orthorhombic CaCl2 (Pnnm)
functional: DFT (PBEsol)
G$_{VRH}$: 12.42 GPa
Young's modulus (Voigt–Reuss–Hill average): 31.29 GPa
Poisson's ratio (Hill): 0.259
longitudinal sound speed in the polycrystalline material: 4.122 km/s
isotropic aggregate V$_S$: 2.349 km/s

NbRuSb half-Heusler
functional: DFT (PBEsol)
G$_{VRH}$: 71.01 GPa
Young's modulus (Voigt–Reuss–Hill average): 189.0 GPa
single-crystal elastic constant C11: 282.3 GPa
single-crystal elastic constant C12: 138.0 GPa
single-crystal elastic constant C44: 70.25 GPa

AlWCAs (P3m1)
functional: PET-OMAD-S (machine-learned potential)
G$_{VRH}$: 24.28 GPa
Young's modulus (Voigt–Reuss–Hill average): 69.02 GPa
single-crystal elastic constant C11: 200.0 GPa
single-crystal elastic constant C12: 175.5 GPa
single-crystal elastic constant C13: 99.05 GPa
single-crystal elastic constant C33: 189.8 GPa

ordered Sn$_{0.125}$Si$_{0.875}$ (P$\bar{4}$3m)
functional: DFT (PBEsol)
G$_{VRH}$: 51.99 GPa
Young's modulus (Voigt–Reuss–Hill average): 129.2 GPa
highest phonon frequency at q = 0 for the cell used in the calculation: 475.1 cm^-1
alloy formation energy referenced to the Fd$\bar{3}$m phases of tin and silicon: 72.30 meV atom⁻¹
Poisson's ratio (Hill): 0.243
empirical-model Hv: 7.850 GPa

Al2PSb (P-4m2)
functional: DFT (PBEsol)
G$_{VRH}$: 35.98 GPa
Young's modulus (Voigt–Reuss–Hill average): 91.65 GPa
single-crystal elastic constant C11: 123.6 GPa
single-crystal elastic constant C12: 28.75 GPa
single-crystal elastic constant C13: 50.50 GPa

2H-SiC (P6$_3$mc), -0.5% biaxial strain in the (10-10) plane
functional: DFT (PBEsol)
G$_{VRH}$: 186.5 GPa
Young's modulus (Voigt–Reuss–Hill average): 440.1 GPa
total energy per atom referenced to zero strain: 0.958 meV atom⁻¹
average in-plane stress (tensile positive): -2.810 GPa
Poisson's ratio (Hill): 0.180
measured: SiC (6H, P63mc): Young's modulus 454.54 GPa (298 K, isotropic aggregate average from single-crystal elastic constants); unstrained SiC (α, P63mc): shear modulus 191 GPa (ceramic, extrapolated to zero porosity), Poisson's ratio 0.168

HfZrSi2O8 (I-4m2)
functional: DFT (PBEsol)
G$_{VRH}$: 106.3 GPa
Young's modulus (Voigt–Reuss–Hill average): 276.0 GPa
highest phonon frequency at q = 0 for the cell used in the calculation: 1008 cm^-1
energy relative to the composition-weighted average of HfSiO$_4$ and ZrSiO$_4$ in their I41/amd forms: 0.502 meV atom⁻¹
Poisson's ratio (Hill): 0.298
longitudinal sound speed in the polycrystalline material: 7.974 km/s

NbMo$_3$N$_4$ (P$\bar{6}$m2)
functional: MACE-MPA-0 (machine-learned potential)
G$_{VRH}$: 194.7 GPa
Young's modulus (Voigt–Reuss–Hill average): 501.5 GPa
single-crystal elastic constant C11: 623.4 GPa
single-crystal elastic constant C12: 255.5 GPa
single-crystal elastic constant C13: 244.0 GPa
single-crystal elastic constant C33: 837.7 GPa

antifluorite Li$_2$Se (Fm$\bar{3}$m)
functional: PET-OMAD-S (machine-learned potential)
G$_{VRH}$: 23.86 GPa
Young's modulus (Voigt–Reuss–Hill average): 57.94 GPa
single-crystal elastic constant C11: 63.39 GPa
single-crystal elastic constant C12: 18.98 GPa
single-crystal elastic constant C44: 25.04 GPa
Poisson's ratio (Hill): 0.214

A15 Nb$_3$Sb
functional: PET-OMAD-S (machine-learned potential)
G$_{VRH}$: 82.95 GPa
Young's modulus (Voigt–Reuss–Hill average): 213.3 GPa
single-crystal elastic constant C11: 301.2 GPa
single-crystal elastic constant C12: 98.17 GPa
single-crystal elastic constant C44: 72.45 GPa
highest phonon frequency at q = 0 for the cell used in the calculation: 232.9 cm^-1

CsK3H4 (Pm-3m)
functional: PET-OMAD-S (machine-learned potential)
G$_{VRH}$: 8.22 GPa
Young's modulus (Voigt–Reuss–Hill average): 18.34 GPa
highest phonon frequency at q = 0 for the cell used in the calculation: 713.5 cm^-1
energy relative to the composition-weighted average of KH and CsH in their Fm$\bar{3}$m forms: 28.99 meV atom⁻¹
Poisson's ratio (Hill): 0.115
longitudinal sound speed in the polycrystalline material: 2.978 km/s

C54 TiSi$_2$ (Fddd), at 12 GPa
functional: PET-OMAD-S (machine-learned potential)
G$_{VRH}$: 120.8 GPa
Young's modulus (Voigt–Reuss–Hill average): 299.6 GPa
Poisson's ratio (Hill): 0.240
longitudinal sound speed in the polycrystalline material: 8.856 km/s
isotropic aggregate V$_S$: 5.180 km/s
elastic-constant Debye temperature T$_D$: 731.2 K
measured: TiSi2 (Fddd): transverse speed of sound 5.34 km/s (at room temperature, from the elastic constants, on a single crystal); TiSi2 (Fddd) at ambient pressure: shear modulus 115 GPa, Young's modulus 265 GPa, Poisson's ratio 0.24, longitudinal speed of sound 8.629 km/s (single crystal, Hill average of Nakamura's measured single-crystal elastic constants), Debye temperature 727 K (single crystal, from elastic constants, Hill average of Nakamura's measured single-crystal elastic constants)